DFT results

Sr2OIBr [Ima2] by r2SCAN -> lattice parameter a 6.374 angstrom, unit cell dimension b 12.51 angstrom, c 7.584 angstrom, mass density 4.373 g/cm3, average nearest-neighbor distance ⟨dNN⟩ 2.723 angstrom, minimum distance from Br to its nearest neighbors 3.158 angstrom
Ti4CoCuAl4 [No. 38] by HSE06 -> enthalpy of formation -0.34 eV/atom
CaMgRh2N2 [No. 123] by MS-PBEl -> volume per atom 14.7 Å^3/atom
NbGaBr6 [No. 148] by PBEsol (remark: without LO-TO splitting) -> ω_max(Γ) 205 cm^-1
Sr2Ca4TeSe5 [No. 5], +1.12% shear deformation between [100] and [010] by r2SCAN (remark: without LO-TO splitting) -> ω_max(Γ) 228 cm^-1
K2Li2SnTe4 [C222] by r2SCAN -> static dielectric constant 11.1
Y4ZnSi3 [No. 123] by PET-OMat-S (machine-learned potential) -> enthalpy of formation -0.48 eV/atom
CdP2 [No. 33], (001) biaxial strain, ε = -2.4% by r2SCAN -> calculated minimum vertical band gap 1.805 eV; vs measured: unstrained CdP2 (P43212): band gap = 2.02 eV (single crystal, 293 K)
LiS8 [No. 2], at 6 GPa by LDA -> near-Fermi-level density of states (DOS, window half-width ≈ 0.2 eV) 0.210 states/eV per atom
CoCuAl2 [Fm-3m], on the lattice of IrCuAl2 by SCAN (remark: doubtful) -> magnetization M 0.31 μB per atom
SnHg4Se4Te [R3m] by HSE06 (remark: doubtful) -> near-Fermi-level density of states (DOS, window half-width ≈ 0.2 eV) 0.184 states/eV per atom
zincblende Si0.5Ge0.5, +2.25% axial strain along [110] at fixed cross-section by HSE06 -> calculated minimum vertical band gap 2.236 eV